Calculated properties

With r2SCAN+rVV10 shifted to the HSE06 gap, we obtain for Cl6 In1 Pd1 Rb1 (No. 149) a refractive index at long wavelengths of 1.77, an electronic permittivity of 3.13, a refractive index at 589 nm of 1.82, a birefringence at long wavelengths of 0.039, a birefringence at 589 nm of 0.052 and a Abbe number of 18.

With r2SCAN+rVV10, we obtain for C22H36N2O8S2 (No. 2) a distance to the next valence band of 0.01 eV.

Calculations on Ag1 Pd14 Te1 (No. 38) with r²SCAN yield a formation energy of -0.04 eV per atom.

With r²SCAN, we obtain for Fe2 Si2 Tm1 (No. 139) a mean spins with what they induce (Fe) of 2.48 μB.

With r2SCAN+rVV10, we obtain for C26H24N2O4 (No. 2) a formation energy of -0.17 eV per atom.

Calculations on As2 Ni3 Sr1 (No. 12) with r²SCAN yield a mean Bader basin volume (Sr) of 18.5 Å³, a mean Bader basin volume (Ni) of 12.7 Å³ and a mean Bader basin volume (As) of 21.5 Å³.

With r²SCAN, we obtain for Nb2Mn3Ni (P63/mmc) a quadrupole coupling size (Mn) of 8.54 MHz, a highest NQR line (Mn) of 2.31 MHz, a field gradient Vzz (Ni) of -1.10 ×10²¹ V/m², a field gradient's asymmetry (Ni) of 0.73, a quadrupole coupling size (Ni) of 4.31 MHz and a highest NQR line (Ni) of 2.34 MHz.

Calculations on Tl4HgI6 (P4/mnc) with r2SCAN+rVV10 yield a field gradient Vzz (Tl) of 3.98 ×10²¹ V/m² and a field gradient's asymmetry (Tl) of 0.45.

Calculations on Ag1 Br4 Li1 (No. 15) with r2SCAN+rVV10 yield an electron mass (along a) of 0.87 m_e, an electron mass (along b) of 1.5 m_e and an electron mass (normal to the ab plane) of 15 m_e.

With r2SCAN+U, we obtain for Cu5 K1 O13 V3 (No. 2) a volume of 12.0 Å³ per atom. Measurements on Cu5 K1 O13 V3 (P-1) find a volume of 12.09 Å³/atom (diffraction).

With r²SCAN, we obtain for Ni3 Pt4 (No. 146) a calculated band gap with spin-orbit coupling of 0.00 eV.

Calculations on Ba4NiTc2O12 (R-3m) with r2SCAN+U yield a formation energy of -2.37 eV per atom.